DFT results

| formula | space group | case | method | volume per atom [Å³ per atom] | experiment |
|---|---|---|---|---|---|
| MoN | P63/mmc | - | LDA | 9.6 | MoN (P63mc): volume = 10.01 Å³/atom (diffraction) |
| Co9Ni2Ir | P-62m | - | GGA-PBEsol | 10.8 | - |
| full-Heusler Co2MnSn | - | -1.5% uniaxial strain parallel to [110] | r²SCAN | 13.1 | unstrained Co2MnSn (Fm-3m): volume = 13.57 Å³/atom (diffraction) |
| AgMg2Ga | R3m | - | r2SCAN+SOC | 18.8 | - |
| iridium oxide | P4_2/mnm | -1.5% uniaxial strain parallel to [001] | GGA-PBEsol | 10.5 | unstrained IrO2 (P42/mnm): volume = 10.68 Å³/atom (diffraction) |
| BaS2 | I4/mcm | +0.5% biaxial strain in the (001) plane | GGA-PBEsol | 26.8 | unstrained BaS2 (C2/c): volume = 29.04 Å³/atom (diffraction) |
| LaYCo intermetallic | Immm | - | LDA | 24.1 | - |
| gold tin bismuth antimonide (Au3Sn6BiSb2) | C2/m | -1.5% uniaxial strain parallel to [001] | PET-OMat-S (machine-learned potential) | 26.7 | - |
| LiPbBi intermetallic | P4/nmm | - | PET-OMAD-S+D3(BJ) (machine-learned potential) | 24.8 | - |
| double perovskite La2LiO6Ta | - | - | MACE-MPA-0 (machine-learned potential) | 13.3 | - |
| Cd2Se3Sn2Te | Pm | - | AM05 | 31.9 | - |
| Ga3NSb2 | Pmm2 | - | r²SCAN | 21.8 | - |